According to DFT-PBEsol, a (112̄0)-oriented film of molybdenum monocarbide (thickness of about 7 Å, with substitution of the outermost C by Si) has a mean nearest-neighbour (NN) spacing of 2.235 Å, a distance between the outermost atomic planes of 6.978 Å and a distance from a substituent to the closest unsubstituted atom of the slab of 2.578 Å. At the DFT-PBEsol level, Ga substituting for Zn in wurtzite ZnS (P63mc) (25% Ga) shows a lattice parameter a of 3.809 Å, a cell length c of 6.461 Å, an average of the 4 shortest interatomic distances from the doping site of 2.473 Å and a volume change per atom of 5.672 %. At the PBE0@PBE level, ordered In₀.₅Ga₀.₅P₀.₅As₀.₅ (R3m) (biaxially strained by -0.75% in the ordered crystal's own (0001) plane) shows a theoretical max. energy gap near EF of 1.424 eV and a theoretical energy gap between occupied and unoccupied states of 1.424 eV. At the DFT-PBEsol level, Mg substituting for In in antiperovskite Ti3InC (Pm-3m) (12.5% Mg) shows a density of electronic states g(E) within roughly 0.4 eV on either side of the Fermi level of 0.690 states/eV per atom. According to DFT-r2SCAN, the (112̄0) surface plane of ordered Cd₀.₂₅Zn₀.₇₅O (P3m1) (4.9 Å thick film) (remark: doubtful: it includes the strain energy of another functional's geometry) has a surface formation energy of 1.0 J/m². According to DFT-PBEsol, ordered W₀.₅Mo₀.₅N (P3m1) has a density of electronic states g(E) within roughly 0.4 eV on either side of the Fermi level of 0.368 states/eV per atom. At the PET-OMAD-S (machine-learned potential) level, the (010) surface plane of CuBiTeSe (Pmc2₁) (8.7 Å thick film) shows a surface formation energy of 0.2 J/m². According to DFT-PBEsol, a neutral Te-on-Hg antisite in CdHgTe2 (R3m) (28-atom cell) has an average nearest-neighbor outward relaxation at the defect site of 0.158 Å and a largest host-atom relaxation distance of 0.281 Å. According to revPBE, the (110) surface plane of molybdenum (Im3̄m) (17.9 Å thick film) has a theoretical energy gap of 0.0 eV. As measured, bulk Mo (Im-3m) has a band gap of 0 eV (a metal, no gap). At the DFT-PBEsol level, SnPbGeSiO₈ (Pmmm) shows an enthalpy of formation of -1.6 eV atom⁻¹. According to DFT-PBE, ordered Zr₀.₅Ti₀.₅Si (Pmc2₁) has an enthalpy of formation of -0.8 eV atom⁻¹. At the DFT-PBEsol level, the (110) surface plane of RuFe₂Pd (P4/mmm) (8.4 Å thick film) (remark: not the ground state) shows a density of electronic states g(E) within roughly 0.2 eV on either side of the Fermi level of 1.463 states/eV per atom, a near-EF spin polarization of -6.93 % and a largest local spin magnetic moment μ_spin of 3.018 μ_B.